## Co1 Fe5 Pt6 [No. 71]
DFT (PBEsol) results
atomic volume: 13 A^3/atom

## O7 Pb2 Sr3 [No. 139]
HSE06 hybrid DFT results
atomic volume: 16 A^3/atom

## zinc-blende InSb [F-43m], -0.8% biaxial strain in the (110) plane
r2SCAN meta-GGA results
atomic volume: 35 A^3/atom
experiment: unstrained InSb (F-43m): volume = 33.98 Å³/atom (diffraction)

## Co2Pt4AuNi [P4mm]
EAM (force field) results
atomic volume: 14 A^3/atom

## Ca1 Cu2 Sn2 [No. 63]
DFT (PBEsol) results
atomic volume: 21 A^3/atom

## B6 Sb1 [No. 166]
r2SCAN meta-GGA results
atomic volume: 10 A^3/atom

## K3AlF6 [Fm-3m], started as Fm-3m
PBEsol+D3(BJ) results
atomic volume: 15 A^3/atom

## Pd5CuCd4 [P4/mmm], +1.5% uniaxial strain along [110]
DFT (PBEsol) results
atomic volume: 16 A^3/atom

## Ge4 Hf3 Pt4 [No. 71]
PET-OMat-S (machine-learned potential) results
atomic volume: 17 A^3/atom

## Cr1 In1 Pt2 [No. 123]
HSE06 hybrid DFT results
atomic volume: 16 A^3/atom

## Bi1 Cl1 Nd1 O4 Sb1 [No. 139]
MACE-MPA-0 (machine-learned potential) results
atomic volume: 17 A^3/atom

## Al1 Mo4 Ti1 W2 [No. 160], +1% [0001] uniaxial strain
EAM (force field) results
atomic volume: 16 A^3/atom

## Au1 Ba1 Sn1 [No. 194]
PET-OMat-S (machine-learned potential) results
atomic volume: 33 A^3/atom

## Mo2 Si2 V1 [No. 127]
SCAN+rVV10 results
atomic volume: 14 A^3/atom

## C1 Cr1 V1 [No. 162]
r2SCAN meta-GGA results
atomic volume: 10 A^3/atom

## F6 Na3 Sb1 [No. 146]
SevenNet-l3i5 (machine-learned potential) results
atomic volume: 15 A^3/atom

## Bi2O2S [Pnnm], at 4.5 GPa
DFT (PBEsol) results
atomic volume: 17 A^3/atom

## Ga5In2P4Sb3 [R3m]
MACE-MPA-0 (machine-learned potential) results
atomic volume: 26 A^3/atom

## scheelite LuNbO4 [No. 88]
DFT (PBEsol) results
atomic volume: 12 A^3/atom

## Nb1 Si1 V2 [No. 40], (100) biaxial strain, ε = +0.5%
HSE06 hybrid DFT results
atomic volume: 14 A^3/atom

## C1 Ge7 Si2 [No. 160], at 12 gigapascals
PET-MAD-S 1.6 (machine-learned potential) results
atomic volume: 18 A^3/atom

## orthorhombic Cr2B
r2SCAN meta-GGA results
atomic volume: 9 A^3/atom
experiment: Cr2B (I4/mcm): volume = 9.67 Å³/atom (diffraction)

## S2 Te1 Y2 [No. 71]
DFT-LDA results
atomic volume: 28 A^3/atom

## Co1 Nb1 Ni1 [No. 63]
SCAN+rVV10 results
atomic volume: 13 A^3/atom